First-principles data

## MgFe4Al2Si (space group P4/mmm)
r²SCAN results
crystallographic density Dx: 5.31 g/cc
decomposition energy ΔEd (compound minus competing phases): 118 meV per atom
E_coh: 4.15 eV per atom
DOS(EF): 0.25 per eV per atom

## Zn₃Mn₅O₈ (space group No. 166)
r2SCAN+U results
formation energy per atom: -1.82 eV per atom

## CuBi₃ (space group No. 62)
r2SCAN+rVV10 results
formation energy per atom: 0.15 eV per atom

## Ca2Y2O5 (space group Cmcm)
r²SCAN results
mean atomic volume: 14.1 Å3/atom

## alpha-NiS (space group No. 194)
r2SCAN+rVV10 results
calculated Eg: 0.64 eV
lab value: band gap 0.15 eV (hexagonal NiAs-type, low-temperature phase, single crystal, optical reflectivity)

## YHfGe2N5 (space group Pmc21)
r²SCAN results
crystallographic density Dx: 6.90 g/cc
decomposition energy ΔEd (compound minus competing phases): 110 meV per atom
E_coh: 5.59 eV per atom

## NiAlTaO₆ (space group No. 34)
r2SCAN+U results
crystallographic density Dx: 6.55 g/cc
decomposition energy ΔEd (compound minus competing phases): 123 meV per atom

## VSnAs₂ (space group No. 11)
r2SCAN+rVV10 results
mean atomic volume: 20.2 Å3/atom

## Fe₃CuAl₄ (space group No. 139)
r²SCAN results
crystallographic density Dx: 5.63 g/cc
E_coh: 4.27 eV per atom
DOS(EF): 0.486 per eV per atom

## InTaO2 (space group P-1)
r²SCAN results
crystallographic density Dx: 8.57 g/cc
decomposition energy ΔEd (compound minus competing phases): 106 meV per atom
E_coh: 6.07 eV per atom
DOS(EF): 0.17 per eV per atom

## SrCaSi2F12 (space group R-3m)
r²SCAN results
crystallographic density Dx: 3.82 g/cc
decomposition energy ΔEd (compound minus competing phases): 21 meV per atom
E_coh: 5.22 eV per atom

## CuMnCrO₄ (space group No. 74)
r2SCAN+rVV10 results
highest magnetic moment on any atom: 2.66 μB
spontaneous magnetization: 0.00 T
energy change from FM to the most stable non-FM ordering: -8 meV per magnetic atom

## V₃B₄ (space group No. 71)
anisotropic Eliashberg theory in r2SCAN results
r2SCAN superconducting critical temperature from the anisotropic Eliashberg equations: 0.0 K

## AuF₂ (space group No. 71)
r²SCAN results
highest magnetic moment on any atom: 0.47 μB
spontaneous magnetization: 0.00 T
energy change from FM to the most stable non-FM ordering: -75 meV per magnetic atom

## SrZnAl2S5 (space group P21/c)
r²SCAN results
crystallographic density Dx: 2.95 g/cc
decomposition energy ΔEd (compound minus competing phases): 56 meV per atom
E_coh: 4.29 eV per atom

## Ge₂WSe₇ (space group No. 7)
r²SCAN results
mean atomic volume: 30.3 Å3/atom

## CaSnO₃ (space group No. 148)
HSE results
mean atomic volume: 13.3 Å3/atom
lab value: volume 13.29 Å³/atom (diffraction)

## fluorite-type PtIn₂
derived from ABINIT (r2SCAN) and from the RPA on formation and cohesion (on r2SCAN's orbitals) results
formation energy difference (RPA − DFT): 0.07 eV per atom

## LaCo₂AlO₅ (space group No. 14)
r2SCAN+U results
remark: the magnetic order is undecided
magnetic moment per atom: 0.00 μB per atom

## Ni₂SbTe(112̄2) slab (space group No. 187), spin-unpolarized
r²SCAN results
surface energy γ: 0.70 J m⁻²

## Sn₂SiO₄ (space group No. 115)
r2SCAN+rVV10 results
magnetic moment per atom: 0.00 μB per atom

## Sr₃Y₂Si₃ (space group No. 127)
r²SCAN results
remark: the magnetic order is undecided
highest magnetic moment on any atom: 0.08 μB
spontaneous magnetization: 0.02 T
absolute value of the spin polarization at EF: 10 %

## Li6Mn2ON2S (space group Pc), (110) surface
r²SCAN results
remark: perhaps lowered by a distortion
surface energy γ: 0.96 J m⁻²

## Ba2V3(PF6)F18 (space group R32), start: r²SCAN
derived from DFT (r2SCAN) results
band gap of the r2SCAN starting point for G0W0: 3.47 eV